Computed values

Formula  Symmetry  System  Method  Remark  Result  observed
InYO<sub>3</sub>  P3m1  -  DFT (PBEsol)  -  V/N 12.8 Å³/atom  InYO3 (P63cm): volume = 13.86 Å³/atom (diffraction)
Ag2CrF5  C2/c  -  DFT (r2SCAN)  -  largest single-site spin moment (m<sub>max</sub>) 2.870 μ_B  -
CeZn<sub>5</sub>  P6/mmm  (11-20)-plane biaxial strain: +2.4%, cell clamped out of plane  DFT (PBEsol)  doubtful  average DOS within approximately ±0.2 eV of the Fermi level 1.337 states/eV per atom; spin polarization near the Fermi level 60.67 %  -
Al<sub>5</sub>PAs<sub>2</sub>Sb<sub>2</sub>  Cm  +2.4% [001] uniaxial strain  PET-MAD-S 1.6 (machine-learned potential)  -  V/N 25.2 Å³/atom  -
PbCd<sub>3</sub>Se<sub>2</sub>Te<sub>2</sub>  Cm  -  GLLB-SC  -  hole conductivity effective mass (directional harmonic mean) 0.553 m0  -
Sr<sub>3</sub>ZrHf<sub>2</sub>O<sub>9</sub>  P4/mmm  +3% isotropic strain within the (001) plane  PET-MAD-S 1.6 (machine-learned potential)  -  V/N 14.7 Å³/atom  -
VTa<sub>2</sub>NbS<sub>8</sub>  Pmmm  -2% isotropic strain within the (001) plane  DFT (r2SCAN)  -  net magnetization 0.15 μ_B/atom  -
ThAu  Cmcm  +0.5% isotropic strain within the (001) plane  DFT (r2SCAN)  -  average DOS within approximately ±0.2 eV of the Fermi level 1.042 states/eV per atom; average Fermi velocity 3.401 10⁵ m/s; strain energy E<sub>s</sub> 0.432 meV atom⁻¹; half-trace of the in-plane stress tensor (compression negative) 0.549 GPa  -
Li<sub>3</sub>LaPAs  P3m1  -  SevenNet-0 (machine-learned potential)  -  elastic stiffness c44 31.30 GPa; isotropic Poisson ratio (VRH) 0.267; longitudinal sound speed in the polycrystalline material 5.081 km/s; S-wave velocity of the polycrystalline material 2.865 km/s; elastic-constant Debye temperature T<sub>D</sub> 356.9 K  -
copper(II) sulphide (CuS)  P4<sub>2</sub>/mmc  +1.6% [100] uniaxial strain  PW91  -  average DOS within approximately ±0.2 eV of the Fermi level 0.386 states/eV per atom; average Fermi velocity 6.280 10⁵ m/s  -
plumbous oxide (PbO)  -  freestanding sheet  HSE06@PBE  -  computed band gap E<sub>g</sub> 3.81 eV  -
HfV<sub>4</sub>C<sub>3</sub>  P6<sub>3</sub>/mmc  +2% [0001] uniaxial strain  DFT (r2SCAN)  -  average DOS within approximately ±0.4 eV of the Fermi level 0.670 states/eV per atom; strain energy E<sub>s</sub> 4.584 meV atom⁻¹; uniaxial stress (+ tensile, − compressive) 6.592 GPa  -
Zn3SeTe2  P3m1  -  DFT (PBE)  -  elastic-constant Debye temperature T<sub>D</sub> 231.5 K  -
CoZnO<sub>2</sub>  P3m1  ferromagnetic  PBE+U  -  largest single-site spin moment (m<sub>max</sub>) 2.615 μ_B  -
InGaAlAs3  Cm  -  HSE06@PBE  -  computed direct band gap 0.753 eV  -
orthorhombic tridymite (silicon(IV) oxide)  C222<sub>1</sub>  +4.5% [010] uniaxial strain  r²SCAN+D3(BJ)  -  ε(0) 3.9  unstrained SiO2 (amorphous, fused quartz): static permittivity = 3.78 (at 1 kHz)